Simulation summary

formula	case	theory	result	measured
zinc-blende GaP	at 0.5 GPa	DFT-PBEsol	lattice constant a 5.426 Å; density 4.187 g/cm³; mean distance to the nearest neighbour 2.349 Å; shortest distance from Ga to its first shell of neighbours 2.349 Å; longest distance from Ga to its first shell of neighbours 2.349 Å; change in volume -0.662 %	GaP (cubic -43m, F-43m) at ambient pressure: density 4130 kg/m³; GaP (zincblende, F-43m) at ambient pressure: a = 5.45 Å (table headed low temperature)
L12 Al3Sc	-	DFT-PBEsol	lattice constant a 4.068 Å; density 3.107 g/cm³; mean distance to the nearest neighbour 2.876 Å	a = 4.103 Å (L12 ordered cubic, 300 K), density 3.032 g/cm³ (X-ray density)
gamma-CuTi-type AgZr	at 12 GPa	DFT-PBEsol	lattice constant a 3.355 Å; lattice constant c 6.342 Å; density 9.262 g/cm³; mean distance to the nearest neighbour 2.802 Å; shortest distance from Zr to its first shell of neighbours 2.829 Å; longest distance from Zr to its first shell of neighbours 3.362 Å	AgZr (TiCu type (B11), P4/nmm) at ambient pressure: a = 3.47 Å
rosiaite (O6PbSb2)	-	DFT-PBEsol	lattice constant a 5.334 Å; lattice constant c 5.366 Å; density 6.866 g/cm³; mean distance to the nearest neighbour 2.070 Å; shortest distance from O to its first shell of neighbours 2.010 Å; longest distance from O to its first shell of neighbours 2.010 Å	a = 5.3, c = 5.37 Å (O6PbSb2 type)